Calculations on LiScRh₄Ga₂ (101̄7) (space group R3̄m, no. 166) with DFT-r2SCAN yield a work function Φ of 3.6 eV. Calculations on the neutral point defect V_N in Sc₈Ti₃₁RuN₄₀ (space group P4/m, no. 83) with DFT-r2SCAN yield a vacancy-induced change in total magnetic moment of 0.00 μB. With DFT-r2SCAN, we obtain for Mn₂Rh₃Bi (112̄0) (space group P3̄m1, no. 164) a work function Φ of 4.4 eV. With r2SCAN+rVV10, we obtain for CdZn₄Te₅ (space group R3m, no. 160) a cell volume per atom of 29 Å^3/atom. With DFT-r2SCAN, we obtain for the (211) surface of W3Rh2SiC (space group Fd-3m) a surface formation energy of 2.5 J/m2. With DFT-r2SCAN, we obtain for Nb₅WBi₂ (space group P4mm, no. 99) a ΔHf of 0.0 eV atom⁻¹. Calculations on PbLa2O4 (space group R-3m) with r2SCAN+U yield a compression modulus of 112 GPa. With DFT-HSE06, we obtain for tetragonal barium titanate a cell volume per atom of 13 Å^3/atom. In the lab, BaTiO3 (P4mm) shows a volume of 12.86 Å³/atom (diffraction). Calculations on RbNa9Pt14Cu5Au (space group C2/m) with DFT-PBEsol yield a cell volume per atom of 17 Å^3/atom. With DFT-r2SCAN, we obtain for zincblende SnSi a ΔHf of 0.1 eV atom⁻¹. With DFT-r2SCAN, we obtain for Hf6Ge5 (space group Ibam) a calculated electronic band gap of 0.0 eV. Calculations on the point defect Sb_Se in MgSnSe₂ (space group Pnma, no. 62) with r2SCAN+rVV10, against HSE06's band edges yield an EC − ED of 1.82 eV, an antimony acceptor ionization energy of 0.78 eV and a depth of the deepest CTL from the closest band edge of 0.78 eV. Calculations on GaAlN₂ (space group I4̄2d, no. 122) with DFT-HSE06 yield a calculated electronic band gap of 4.2 eV. Calculations on PtAg₃ (111) (space group I4/mmm, no. 139) with DFT-r2SCAN yield a work function Φ of 4.6 eV. With DFT-r2SCAN, we obtain for MgAs₂O₆ (space group P4₂/mnm, no. 136) a ΔHf of -1.7 eV atom⁻¹. Calculations on BaCO3 (space group R-3c) with DFT-HSE06 yield a calculated electronic band gap of 6.1 eV. Calculations on Ge3Nb14N12 (space group P-6m2) with DFT-PBEsol yield a shear modulus μ of 143 GPa and an elastic modulus of 367 GPa. Calculations on LiThNH₂ (space group P4/mmm, no. 123) with DFT-r2SCAN yield a ΔHf of -0.9 eV atom⁻¹. Calculations on Pb₂Ac₂O₇ (110) (space group Fd3̄m, no. 227) with r2SCAN+rVV10 yield an ionization potential (IP) of 4.2 eV. With DFT-r2SCAN, we obtain for CaYNiGa₂Si (space group I4̄m2, no. 119) a net spin moment of 0.0 Bohr magnetons per atom. With r2SCAN+rVV10, we obtain for Li₃Ca₃RhPd₂ (112̄0) (space group P6̄2m, no. 189) a surface formation energy of 0.8 J/m2. Calculations on PtSbSiS₄Br₃ (space group P1̄, no. 2) with r2SCAN+rVV10 yield a net spin moment of 0.0 Bohr magnetons per atom. With DFT-r2SCAN, we obtain for Mo₃(OH)I₅ (space group C2/c, no. 15) a net spin moment of 0.0 Bohr magnetons per atom. Calculations on Li₂HfN₂ (0001) (space group P3̄m1, no. 164) with DFT-r2SCAN yield a surface formation energy of 0.5 J/m2. Calculations on ReBeCN (space group P6₃mc, no. 186) with DD-r2SCANH with spin-orbit coupling yield a difference between the lowest direct and fundamental band gaps (E_dir − Eg) in DD-r2SCANH of 1.60 eV. Calculations on MnFe₅Ir₂ (space group P4/mmm, no. 123) with DFT-r2SCAN yield a calculated electronic band gap of 0.0 eV. Calculations on KSc₃O₅ (100) (space group P2₁/m, no. 11) with r2SCAN+rVV10 yield a surface formation energy of 0.8 J/m2. With r2SCAN+rVV10, we obtain for NbPdTe₅ (space group Pnma, no. 62) a shear modulus μ of 16 GPa and an elastic modulus of 41 GPa. Calculations on the (10-14) surface of K3H(CO3) (space group R-3c) with r2SCAN+rVV10 yield a surface formation energy of 0.3 J/m2. With DFT-r2SCAN, we obtain for V₂NiPt₅ (space group P4/mmm, no. 123) a compression modulus of 243 GPa. With r2SCANh, we obtain for Be₁₅NiSe₁₆ (space group C2/m, no. 12) a net spin moment of 0.0 Bohr magnetons per atom. Calculations on MgGaS₂Cl (space group R3m, no. 160) with r2SCAN+rVV10 yield a compression modulus of 37 GPa.